| compound | space group | system | functional | remark | result | experiment |
|---|---|---|---|---|---|---|
| B20 NiSi | P2₁3 | Si-site Ag (Ag_Si), 1-in-16 replacement | WC | - | density of states within about 0.4 eV of the Fermi energy 0.330 states/eV per atom | - |
| CrIr₅ | Amm2 | - | DFT (PBEsol) | - | density of states within about 0.4 eV of the Fermi energy 0.901 states/eV per atom | - |
| Y₄Au₃Zn | P4/mmm | neutral Au-on-Zn antisite defect (Au_Zn), 32 atoms per supercell | DFT-LDA | - | density of states within about 0.4 eV of the Fermi energy 0.736 states/eV per atom | - |
| L12 Fe₃Ga | - | Fe-site Pt (Pt_Fe), 16.7% Pt substitution | DFT (PBEsol) | - | density of states within about 0.4 eV of the Fermi energy 0.666 states/eV per atom; spin polarisation near the Fermi level -49.38 %; total spin moment per cell 12.08 Bohr magnetons; largest atomic spin magnetic moment 2.497 Bohr magnetons | - |
| AlB2-type CrB₂ | - | - | DFT (PBEsol) | - | density of states within about 0.4 eV of the Fermi energy 0.750 states/eV per atom; spin polarisation near the Fermi level 43.53 %; largest atomic spin magnetic moment 0.575 Bohr magnetons | ordered moment = 0.5 μB (hexagonal C32 (AlB2-type), single crystal, for Cr, neutron scattering) |
| Zr4PtGa3 | P4/mmm | - | r²SCAN+D3(BJ)+SOC | - | density of states within about 0.4 eV of the Fermi energy 0.634 states/eV per atom | - |
| Cu5AlP | P4/mmm | - | DFT-LDA | - | density of states within about 0.4 eV of the Fermi energy 0.301 states/eV per atom | - |
| La₃Ir₈In | Cm | - | r²SCAN+SOC | - | density of states within about 0.4 eV of the Fermi energy 0.841 states/eV per atom | - |
| BaRh₃Ge₂ | P6/mmm | - | optB88-vdW | doubtful | density of states within about 0.4 eV of the Fermi energy 0.447 states/eV per atom | - |
| VCrIr₆ | P6̄m2 | - | DFT (PBEsol) | - | density of states within about 0.4 eV of the Fermi energy 0.637 states/eV per atom | - |
| Ti₄GaN₂ | Cmcm | - | HSE06 hybrid DFT | - | density of states within about 0.4 eV of the Fermi energy 0.333 states/eV per atom | - |
| MgMoF6 | R-3 | Ta substituting for Mo, 1 in 4 | r2SCAN meta-GGA | doubtful: the average over energy may be far from the value at the Fermi level itself, and can even change the other way | density of states within about 0.4 eV of the Fermi energy 0.335 states/eV per atom; spin polarisation near the Fermi level 92.25 % | - |
| Pd₃PtS₈ | C2/m | - | r2SCAN meta-GGA | - | density of states within about 0.4 eV of the Fermi energy 0.522 states/eV per atom | - |
| Ba9SrCa2 | P4/mmm | neutral C interstitial, 24-atom cell | DFT (PBEsol) | - | density of states within about 0.4 eV of the Fermi energy 1.449 states/eV per atom | - |
| Mo₂AlC | R3m | Mo-site Mn (Mn_Mo) (site 2 of 2), 1-in-14 replacement | HSE06 hybrid DFT | - | density of states within about 0.4 eV of the Fermi energy 0.371 states/eV per atom; spin polarisation near the Fermi level -4.36 %; total spin moment per cell 4.49 Bohr magnetons; largest atomic spin magnetic moment 3.789 Bohr magnetons | - |
| Zr₄PN₂ | Cmcm | neutral interstitial He atom (Heᵢ), 28 atoms per supercell | r²SCAN+rVV10 | - | density of states within about 0.4 eV of the Fermi energy 0.415 states/eV per atom | - |